{"compound": "akimotoite (magnesium metasilicate)", "lab value": "a = 4.722, c = 13.56 Å (ilmenite, hexagonal setting, powder X-ray diffraction)", "method": "rev-vdW-DF2", "length of lattice vector a [Å]": 4.766, "cell parameter along the c axis [Å]": 13.628}
{"compound": "hexagonal erbium disilicide", "lab value": "a = 3.799, c = 4.089 Å (AlB2 type)", "method": "r²SCAN", "length of lattice vector a [Å]": 4.053, "cell parameter along the c axis [Å]": 3.898}
{"compound": "CaAlSiN3", "space_group": "Cc", "method": "LAK", "length of lattice vector a [Å]": 9.866, "b [Å]": 5.661, "cell parameter along the c axis [Å]": 5.053, "∠(a, c) [deg]": 90.10}
{"compound": "hcp Hf", "space_group": "P63/mmc", "lab value": "a = 3.2 Å (hexagonal)", "method": "MS2", "length of lattice vector a [Å]": 3.159, "cell parameter along the c axis [Å]": 4.987}
{"compound": "orthorhombic perovskite strontium hafnium oxide", "space_group": "Pnma", "lab value": "a = 5.765, b = 8.134, c = 5.752 Å (powder, neutron diffraction, on the paper's own axes)", "method": "revPBE", "length of lattice vector a [Å]": 5.883, "b [Å]": 8.277, "cell parameter along the c axis [Å]": 5.844}
{"compound": "L21 Ni₂MnGa", "lab value": "a = 5.825 Å (L2_1, 298 K)", "method": "rVV10", "length of lattice vector a [Å]": 5.825}
{"compound": "antifluorite sodium monosulfide", "space_group": "Fm3̄m", "lab value": "a = 6.526 Å (antifluorite)", "method": "vdW-DF2", "length of lattice vector a [Å]": 6.585}
{"compound": "BaHgSe₂ (barium mercury selenide)", "space_group": "Pmc2₁", "lab value": "a = 4.358, b = 14.881, c = 7.59 Å (153 K, diffraction, on the paper's own axes)", "method": "PBEsol", "length of lattice vector a [Å]": 4.356, "b [Å]": 14.752, "cell parameter along the c axis [Å]": 7.532}
{"compound": "CaZn2P2", "space_group": "P-3m1", "lab value": "a = 4.038, c = 6.836 Å (trigonal P-3m1 Zintl phase, powder X-ray diffraction refinement)", "method": "HSEsol", "length of lattice vector a [Å]": 3.997, "cell parameter along the c axis [Å]": 6.756}
{"compound": "Tl3TaS4", "space_group": "I-43m", "lab value": "a = 7.67 Å (diffraction)", "method": "vdW-DF3-opt2", "length of lattice vector a [Å]": 7.666}
{"compound": "hexagonal terbium indate", "space_group": "P6₃cm", "lab value": "a = 6.319, c = 12.295 Å (hexagonal YMnO3 type)", "method": "HSEsol", "length of lattice vector a [Å]": 6.257, "cell parameter along the c axis [Å]": 12.161}
{"compound": "Pr-Ni compound PrNi₅", "space_group": "P6/mmm", "lab value": "a = 4.957 Å", "method": "revTPSS", "length of lattice vector a [Å]": 4.903, "cell parameter along the c axis [Å]": 3.903}
{"compound": "diamond cubic elemental silicon", "lab value": "a = 5.431 Å (298 K)", "method": "r²SCAN", "length of lattice vector a [Å]": 5.444}
{"compound": "CeCu₂Si₂ (cerium copper silicide)", "space_group": "I4/mmm", "lab value": "a = 4.1, c = 9.924 Å (ThCr2Si2 type, powder, 300 K, X-ray diffraction)", "method": "HSE06", "length of lattice vector a [Å]": 4.104, "cell parameter along the c axis [Å]": 9.943}
{"compound": "ferruccite (NaBF4)", "space_group": "Cmcm", "lab value": "a = 6.837, b = 6.262, c = 6.792 Å (diffraction, on the paper's own axes)", "method": "LDA", "length of lattice vector a [Å]": 6.614, "b [Å]": 5.927, "cell parameter along the c axis [Å]": 6.637}
{"compound": "rock-salt titanium(III) nitride", "lab value": "a = 4.241 Å (NaCl type, 298 K, 50.0 at.% N)", "method": "r2SCAN0", "length of lattice vector a [Å]": 4.204}